First-principles data

At the SevenNet-0 (machine-learned potential) level, Ti2SrPbO6 [P4mm] (remark: without LO-TO splitting) shows a highest zone-center phonon of 770 cm-1.
At the PBEsol level, La2NiTiO6 [P4/mmm] (at 6 GPa) shows a density of states within about 0.2 eV of the Fermi level of 0.192 states/eV per atom, a spin polarisation near the Fermi level of 6.10 % and a largest spin moment on one atom of 0.273 μB. Experiment gives La2NiTiO6 (P21/c) at ambient pressure an ordered moment of 2.05 μB (for Ni, 1.5 K, neutron powder diffraction).
At the LDA level, HgNa2O2 [I4/mmm] (+1.2% shear strain between [100] and [001]) shows an energy relative to the unstrained cell of -0.012 meV/atom and a shear stress of 0.092 GPa.
At the PBE+U level, olivine-type lithium iron(II) arsenate shows a calculated gap between filled and empty bands at the mesh's k-points, which can be wider than the band gap (0 if under 0.1 eV) of 2.22 eV.